DFT results

DFT (r2SCAN) run on V5Ga4 [I4/mmm] finished: density of states within about 0.2 eV of the Fermi energy = 0.479 states/eV per atom
vdW-DF run on CsRbO8BrCl [R3m] (remark: doubtful) finished: harmonic average of the effective mass of holes over crystal directions = 5.927 m0
BEEF-vdW run on Rb2NaMnH6 [P-3m1] finished: formation energy per atom = -0.1 eV atom⁻¹
DFT (PBEsol) run on PbAu2SiSe4 [I222] (remark: doubtful: it relaxed to a cell whose proportions differ from the given one's by over 8%; without LO-TO splitting) finished: top zone-centre optical mode = 400 cm^-1
DFT (r2SCAN) run on LiYbCd [P-6m2], [11-20] axis strained uniaxially by -4.5% (remark: doubtful) finished: E_strained − E_unstrained = 6.180 meV per atom
DFT (PBEsol) run on Na2CuSnCl6 [R3] finished: volume = 23 Å3/atom
DFT-LDA run on Au2Cu3NiSn2 [Amm2] finished: density of states within about 0.2 eV of the Fermi energy = 0.400 states/eV per atom
DFT (r2SCAN) run on Ru2CoAl3 [P4/mmm] finished: density of states within about 0.2 eV of the Fermi energy = 0.617 states/eV per atom
DFT-LDA run on benzene chromium tricarbonyl [P21/m] finished: volume = 10 Å3/atom; vs expt.: volume 11.10 Å³/atom (100 K, diffraction)
DFT (PBEsol) run on Ag3CuSe2 [R32], -1.5% biaxial strain in the (11-20) plane finished: volume = 20 Å3/atom
DFT-LDA run on Mg6STe5 [P3m1] finished: formation energy per atom = -0.9 eV atom⁻¹
MS-PBEl run on Nb4Mo3Ni2 [P-3m1], cell parameters taken from Nb4Mo3Ru2 finished: density of states within about 0.2 eV of the Fermi energy = 1.177 states/eV per atom
r2SCAN+D3(BJ) run on C5H6O2 [P21/c], P = 1.5 GPa finished: lowest Γ-point phonon frequency excluding acoustic modes (imaginary reported as negative) = 48.79 cm^-1
vdW-DF3-opt1 run on CaAg2GeS4 [I-42m], -1% uniaxial strain along [001] finished: calculated energy gap = 0.0 eV
DFT (PBEsol) run on sodium tin trichloride [Pm] finished: ε_∞ (isotropic average) = 3.174, directionally averaged long-wavelength refractive index = 1.782, lowest Γ-point phonon frequency excluding acoustic modes (imaginary reported as negative) = 45.48 cm^-1
DFT (r2SCAN) run on NbCr5 [Cmmm] finished: calculated density = 7.888 g/cm³, average nearest-neighbor distance = 2.435 angstrom, lattice parameter a = 4.145 angstrom, b-axis lattice constant = 12.30 angstrom, unit-cell parameter c = 2.914 angstrom, mean Nb-site bond distance (CN = 8) = 2.570 angstrom
PET-MAD-S 1.6 (machine-learned potential) run on Hf2S2TeSe [Imm2] (remark: without LO-TO splitting) finished: top zone-centre optical mode = 319 cm^-1
SOGGA11 run on Ag7Ni2 [I4/mmm], input symmetry Immm finished: calculated energy gap = 0.0 eV
DFT-LDA run on GePbC2 [P3m1] (remark: doubtful: it includes the strain energy of another functional's geometry) finished: formation energy per atom = 1.1 eV atom⁻¹
DFT (r2SCAN) run on ZrAgAl [P-62m], cell parameters taken from ZrPtAl (remark: doubtful: it relaxed to a cell whose proportions differ from the given one's by over 8%) finished: density of states within about 0.2 eV of the Fermi energy = 0.449 states/eV per atom, G_Hill = 58.13 GPa, VRH Young's modulus = 154.8 GPa, C11 = 217.2 GPa, C12 = 97.49 GPa, C13 = 141.2 GPa
DFT (PBEsol) run on Mg3HfAu4 [P4/mmm] (remark: without LO-TO splitting) finished: top zone-centre optical mode = 274 cm^-1
DFT (PBEsol) run on Mn2Ru4SiGe [P4/mmm], cell parameters taken from Mn2Co4SiGe finished: density of states within about 0.2 eV of the Fermi energy = 0.527 states/eV per atom, spin polarization ratio near the Fermi energy = 78.99 %, G_Hill = 200.4 GPa, VRH Young's modulus = 529.0 GPa, C11 = 793.4 GPa, C12 = 273.8 GPa
rev-vdW-DF2 run on S [P3221], +3% biaxial strain in the (11-20) plane (remark: doubtful: it relaxed to a cell whose proportions differ from the given one's by over 8%) finished: electron band mass = 0.53 m0
vdW-DF-cx run on SnInScTe4, two-dimensional crystal (remark: doubtful: it includes the strain energy of another functional's geometry) finished: formation energy per atom = -0.5 eV atom⁻¹
rSCAN run on Y2O2Te [I4/mmm], +2% biaxial strain in the (110) plane finished: volume = 20 Å3/atom
BEEF-vdW run on MnAu5 [Pmmn], +2.4% equibiaxial strain in (100) finished: magnetic moment = 0.7 μ_B/atom
rMS-RPBEl run on Ta4TiCrFe2 [P4/mmm] finished: density of states within about 0.2 eV of the Fermi energy = 0.551 states/eV per atom, spin polarization ratio near the Fermi energy = 17.89 %, largest atomic spin magnetic moment = 0.970 Bohr magnetons
DFT (PBEsol) run on Cu3Ag [Pmmn] finished: bulk modulus B_0 = 150 GPa
DFT (r2SCAN) run on SrCaY4O8 [F-43m], -0.8% equibiaxial strain in (001) finished: E_strained − E_unstrained = 0.968 meV per atom, average in-plane stress (σ_xx + σ_yy)/2 (tensile > 0) = -1.079 GPa
DFT (PBEsol) run on ordered Mg0.5Zn1.5La [P4/mmm] finished: lowest Γ-point phonon frequency excluding acoustic modes (imaginary reported as negative) = 62.35 cm^-1
HSE06+D3 run on SnPt2S3Se3 [P3m1], -1.6% equibiaxial strain in (0001) finished: ε_⊥ (normal to the (0001) plane) = 2.458 %
DFT-LDA run on MnAl2Ga [P63/mmc], 90° spiral spin structure (remark: doubtful) finished: volume = 14 Å3/atom